DFT results

PBE run on PtNiGe₂(010) (space group Pmc2₁, No. 26), slab thickness = 18.2 Å finished: density of states N(E) averaged over approximately EF ± 0.2 eV = 0.478 states/eV per atom
PBEsol run on Ti₃SnO₈ (space group P3m1, No. 156) finished: ω_max(Γ) of the simulation cell = 996.8 cm⁻¹
r2SCAN+D3(BJ) run on Pt₂SSe₃ (space group Pm, No. 6), 2D slab, 2 layers thick (remark: doubtful) finished: CBM depth below vacuum = 4.45 eV
r2SCAN run on 4H-Ge (space group P6₃/mmc, No. 194), neutral monovacancy (VGe) (site 1 of 2), relative to the pure elements, supercell of 32 atoms (remark: doubtful) finished: formation energy E_f = 2.53 eV
optB88-vdW run on LiGaS2 (space group Pna21), (010) surface, 15.8 Å film finished: VBM depth below vacuum = 6.59 eV
r2SCAN run on HfSnO₄ (space group I4₁md, No. 109) finished: cell length a = 6.779 Å, lattice constant c = 6.429 Å
rev-vdW-DF2 run on Mg₂H₂O₃ (space group P-3m1, No. 164), 2D slab, thickness 1 layer finished: VBM depth below vacuum = 3.97 eV
PET-MAD-S 1.6 (machine-learned potential) run on wurtzite BN finished: volume = 5.9 A^3/atom; vs measured: BN (F-43m): volume = 5.91 Å³/atom (diffraction)